TaSe2 (tantalum diselenide) [#194] | LDA (remark: doubtful: it includes the strain energy of another functional's geometry) | E_form: -0.82 eV per atom
Al2Ga4As3I3 [#8] | rVV10 | E_form: -0.30 eV per atom
Sc3CuAu2Si3 [#38] | PBEsol | E_form: -0.81 eV per atom
GaAlAs2 [Cm] | SevenNet-l3i5 (machine-learned potential) | E_form: -0.43 eV per atom
ordered Hf0.25Zr0.75N [#47] | PBE | E_form: -1.76 eV per atom
WMoSi4 [Cmme] | PET-OMAD-S (machine-learned potential) | E_form: -0.52 eV per atom
KNbS2 [P63/mmc] | PBEsol | E_form: -1.28 eV per atom
Fe2AsI [P4mm] | PBE+rVV10L (remark: doubtful: it includes the strain energy of another functional's geometry) | E_form: 0.03 eV per atom
BiSbTe3 [P21/m], sheet, 1 layer | PBE+D3(BJ) | E_form: -0.09 eV per atom
Ba2AlAs [Amm2] | SevenNet-l3i5 (machine-learned potential) | E_form: -0.65 eV per atom
ordered Na0.125Li0.875F [#225] | SevenNet-0+D3(BJ) (machine-learned potential) | E_form: -2.95 eV per atom
TlInSe2 (thallium indium diselenide) [#140] | PET-MAD-S 1.6 (machine-learned potential) | E_form: -0.68 eV per atom
WMoO4 [Cm] | r²SCAN (remark: doubtful: it includes the strain energy of another functional's geometry) | E_form: -2.06 eV per atom
In2GaSb3 [#9] | PET-OMAD-S (machine-learned potential) | E_form: -0.08 eV per atom
BaCuInH6 [#216] | PBE | E_form: -0.10 eV per atom
ordered Hf0.5Zr0.5Cl4 [#3] | PBE+D3(BJ) | E_form: -1.94 eV per atom
MgZn2CdO4 [Pm] | MACE-MPA-0 (machine-learned potential) | E_form: -1.72 eV per atom
Ti3AgS3 [#194] | LDA | E_form: -0.96 eV per atom
TiAl2GaO6 [#146] | RPBE (remark: doubtful: it includes the strain energy of another functional's geometry) | E_form: -2.34 eV per atom
NaO3Cl [#11] | PBEsol | E_form: -0.77 eV per atom; vs measured: NaO3Cl (P213): formation enthalpy -365.77 kJ/mol, or -0.75819 eV/atom (298 K)
RbH2ZnOI3 [#9] | MACE-MPA-0 (machine-learned potential) | E_form: -1.15 eV per atom
CrB-type calcium monosilicide [#63] | PBEsol | E_form: -0.58 eV per atom; vs measured: formation enthalpy -99.2 kJ/mol, or -0.514 eV per atom (give or take 0.023, at 298 K, from vapour pressures by Knudsen effusion)
AlInO3 [#161] | r²SCAN+D3(BJ) (remark: doubtful: it includes the strain energy of another functional's geometry) | E_form: -2.53 eV per atom
ordered Ti0.4Zr0.6N [#71] | revPBE | E_form: -1.79 eV per atom